We ran rev-vdW-DF2 on Si3I8 (C2, #5) and found that its theoretical direct band gap is 1.16 eV. We ran r²SCAN+rVV10 on Ca2SnI6 (P-3m1, #164) and found that its cell volume per atom is 40.4 Å3/atom. We ran DFT (PBE) on Sr2MgBi2 (Ibam, #72) and found that its density is 5.65 g/cm³ and its cohesive energy (E_coh) is 2.72 eV/atom. When Ra2Ba3Br10 (Amm2) is calculated with r²SCAN+rVV10, the magnetic moment per atom is 0.00 μB/atom. When MnBrF (Pmn2_1, #31) is calculated with r²SCAN+U+rVV10, the largest local moment is 4.26 μ_B, the spontaneous magnetization is 0.00 T and the energy gain of the FM state over the most stable alternative spin configuration is -11.1 meV per magnetic atom. We ran DFT (r2SCAN) on Fe2RhP (I-4, #82) and found that its magnetic moment per atom is 1.39 μB/atom. When V6OsZn (Pm-3, #200) is calculated with DFT (r2SCAN), the density is 8.74 g/cm³, the cohesive energy (E_coh) is 4.91 eV/atom and the N(EF) is 0.75 per eV per atom. When Li2Ti2WOF14 (C2) is calculated with r²SCAN+rVV10, the magnetic moment per atom is 0.00 μB/atom. We ran hybrid DFT (HSE06) on BaMgF4 (Cmc2_1, #36) and found that its cell volume per atom is 14.8 Å3/atom. Experiment gives BaMgF4 (Cmc21) a volume of 14.47 Å³/atom (150 K, diffraction). We ran r²SCAN+rVV10 on RbCa2InBr6 (Amm2, #38) and found that its density is 3.91 g/cm³, its formation energy with respect to competing phases is 0 meV atom⁻¹ and its cohesive energy (E_coh) is 3.63 eV/atom. We ran hybrid DFT (HSE06) on BiCl3 (Pnma, #62) and found that its theoretical direct band gap is 4.46 eV. When Y2Co7B3 (P6/mmm, #191) is calculated with DFT (r2SCAN), the cell volume per atom is 11.5 Å3/atom. When CsAgNpS3 (Cmcm) is calculated with DFT (r2SCAN), the formation energy from the elements is -1.49 eV/atom. When Mg3Zn3N4 (Pa-3) is calculated with hybrid DFT (HSE06), the magnetic moment per atom is 0.00 μB/atom. We ran r²SCAN+rVV10 on CsClO3 (R3m, #160) and found that its formation energy from the elements is -0.90 eV/atom. Measurements on CsClO3 (R3m) find a formation enthalpy of -395.8 kJ/mol (single crystal, 298 K). We ran r²SCAN linear response, mean field on Rb2MnCl5 (P4/mmm, #123) (transition: Néel) and found that its molecular-field Néel point from a linear-response calculation is 251 K. When CuPS (Imm2, #44) is calculated with HSEsol, the magnetic moment per atom is 0.00 μB/atom. When LiPt (P-6m2) is calculated with DFT (PBE), the cell volume per atom is 13.9 Å3/atom. Experimentally, it has a volume of 13.62 Å³/atom (diffraction). We ran r²SCAN+U on Ni2MnBr6 (P-31m, #162) (remark: the magnetic order is undecided) and found that its magnetic moment per atom is 0.00 μB/atom. When NaLaFeN2 (I4mm, #107) is calculated with DFT (r2SCAN), the magnetic moment per atom is 0.00 μB/atom. When LuCu3BeS4 (Cc, #9) is calculated with DFT (r2SCAN), the theoretical band gap Eg is 1.81 eV. When BiZnO2Cl (P4mm, #99) is calculated with r²SCAN+rVV10, the formation energy from the elements is -1.52 eV/atom. We ran hybrid DFT (HSE06) on K2PdBi2 (Cmmm, #65) and found that its theoretical band gap Eg is 0.00 eV. We ran DFT (r2SCAN) on Au3Al (Pm-3m) and found that its shear modulus is 24 GPa and its Young's modulus of elasticity is 68 GPa.